Computed values

## brucite-type H2ZnO2
PBE+D4 results
V/N: 8.1 Å³ per atom
lab value: H2ZnO2 (P212121): volume 10.66 Å³/atom (120 K, diffraction)

## cubic ordered Mg0.25Zn0.75O (Pm-3m, No. 221), neutral point defect F(i), 32-atom host supercell
r²SCAN results
net spin magnetisation per cell: 1 μ_B
largest local spin magnetic moment μ_spin: 0.478 μ_B

## Sb2Te3 (Immm)
r2SCAN+rVV10 results
electronic density of states near the Fermi level (within about 0.4 eV): 0.595 states/eV per atom

## cubic CsRbGeF6 (F-43m, No. 216)
SevenNet-0 (machine-learned potential) results
heat of formation: -2.74 eV atom⁻¹

## triclinic Rb4B4Se9S3 (P1, No. 1)
PW91 results
computed band gap: 1.68 eV

## SnO2 (P3221), (0001) surface, 10.4 Å film
HSE06@PBE results
electron affinity: 5.26 eV
lab value: SnO2 (P42/mnm): electron affinity 4.9 eV

## MoNi (P4/mmm)
GGA-PBEsol results
V/N: 12.7 Å³ per atom

## triclinic TaMoSe2Te2 (P1, No. 1), point defect Bi(Se) (site 3 of 4), site fraction 1/8
PBE+D3(BJ) results
a: 3.446 angstrom
cell length b: 5.990 angstrom
unit cell dimension c: 13.65 angstrom
mean distance between the dopant and its 3 nearest neighbours: 2.895 angstrom
per-atom volume change ΔV/V_0: 1.334 %

## Nb2CN (Pmmn), (010) surface, 6.6 Å film
r2SCAN+rVV10 results
remark: doubtful: it includes the strain energy of another functional's geometry
surface energy γ: 1.78 J m-2

## trigonal Nb2C (P-3m1, No. 164), neutral point defect Vac(Nb), (0001) biaxial strain ε = -1%, 27-atom cell, Nb-rich limit
r²SCAN results
E_f: 4.94 eV

## trigonal ordered In0.5Ga0.5Se (P-3m1, No. 164), 2D sheet, 4 ML
PBE+D3(BJ) results
hole effective mass (harmonic mean over directions): 1.659 m0

## InP
r²SCAN results
shear modulus (VRH average): 34.70 GPa
E_Hill: 89.04 GPa
elastic modulus C11: 98.29 GPa
elastic modulus C12: 53.38 GPa
elastic modulus C44: 46.46 GPa
polycrystalline Poisson's ratio ν (Hill average): 0.283
lab value: shear modulus 34 GPa, Young's modulus 89 GPa, C11 102.2 GPa (single crystal, 298 K), C12 57.6 GPa (single crystal, 298 K), C44 46 GPa (single crystal, 298 K), Poisson's ratio 0.292 (isotropic average of measured elastic constants)

## SrCaH4 (Pmc21), (010) surface, 20.8 Å film
BLYP+D3(BJ) results
electron affinity: 0.45 eV

## 6H-CdI2 (P3m1, No. 156), point defect Se(I) (site 3 of 6), with 4.17% selenium
PBE+D3 results
net spin magnetisation per cell: 0.998 μ_B
largest local spin magnetic moment μ_spin: 0.265 μ_B

## trigonal AlBCO (P3m1, No. 156), 2D sheet, 2 ML
rev-vdW-DF2 results
energy of cleavage: 0.43 J m-2

## monoclinic TiSi2O6 (C2, No. 5)
HSE06+D3(BJ)-ATM results
computed largest E_g near the Fermi energy: 6.126 eV
computed energy of the lowest unoccupied state relative to the highest occupied state: 6.126 eV